Experiment gives YNbO4 (C2/c) a band gap of 4.4 eV (transmittance). G0W0 with the Bethe-Salpeter equation (from r²SCAN) gives fergusonite yttrium niobate (remark: estimated for the indirect exciton, with the direct one at 4.87 eV) a theoretical optical gap by G0W0 and the Bethe-Salpeter equation of 4.74 eV.
In the lab, VF2 (P42/mnm) shows a density of 3.96 g/cm³ (293 K). r²SCAN+U gives VF2 in P42/mnm a density of 3.94 g/cm³.
Measurements on Sb2Te2Se (alloy, R-3m) find a band gap of 0.38 eV (4.2 K, infrared transmission). r²SCAN+D4 predicts that Sb2Te2Se in P-3m1, #164 has a theoretical band gap of 0.30 eV.
r²SCAN predicts that Pb4Cu3OsO12 in R3 has a volume of 12.6 Å³/atom.
r²SCAN predicts that Na3Mg2MnSe6 in C2/m, #12 has a volume of 21.9 Å³/atom.
r²SCAN gives Au2Ga2Sb in P6_3/mmc, #194 a bulk modulus of 88 GPa.
r²SCAN predicts that SmCrC2 in Amm2, #38 has a volume of 13.5 Å³/atom.
HSE predicts that Li4CrN3 in C2/m, #12 has a theoretical least direct gap of 2.02 eV.
r²SCAN+rVV10 gives Mn5FeAl2 in P-4m2, #115 a density of 5.98 g/cm³, a cohesive energy of 3.88 eV/atom and a states at Fermi level of 0.43 per eV per atom.
r²SCAN+D4 predicts that cyclooctasulfur monoxide in P-1, #2 has a net magnetic moment of 0.00 μB/atom.
HSE gives HgAuSBr in Pnma, #62 a theoretical band gap of 2.48 eV.
r²SCAN gives CsTi2Te3 in Cmcm, #63 a formation energy of -0.95 eV/atom.